First-principles data

* CoAlSi (space group P21/m): HSE06 lowest Γ-point phonon frequency excluding acoustic modes (imaginary reported as negative) 187.5 cm-1
* β′-TiCu4: PET-OMat-S (machine-learned potential) formation enthalpy -0.07 eV per atom; vs measured: TiCu4 (Pnma): formation enthalpy -27.65 kJ/mol (calorimetry)
* Sb2ScAlO6 (space group R3m), [1-100], [0001] shear strain component = +0.75%: revPBE0 computed electronic band gap 5.17 eV
* BeZnHg4TeSe5 (space group Cm): r2SCAN+SOC (remark: doubtful: it includes the strain energy of another functional's geometry) formation enthalpy -0.42 eV per atom
* LiAgGa2Se3Te (space group P1): N12 electron effective mass 0.14 mₑ
* Cs2LiScCl6 (space group P-3m1), at the lattice parameters of Cs2LiAlCl6: HSEsol computed lowest direct bandgap 5.418 eV
* NaLiGa2S4 (space group I-4): PBEsol computed lowest direct bandgap 2.831 eV
* SrSnSO6 (space group P312): r2SCAN+rVV10 computed lowest direct bandgap 3.654 eV
* SrCa2AgN (space group P4/mmm): LAK volume per atom 25.8 A^3/atom
* Ag5Pd (space group R32): PET-MAD-S 1.6 (machine-learned potential) (remark: without LO-TO splitting) top zone-centre optical mode 171 cm-1
* Sc2S2Se (space group Immm): r2SCAN computed lowest direct bandgap 1.913 eV
* MgGa2Se2STe (space group P1): r2SCAN static dielectric constant ε0 9.0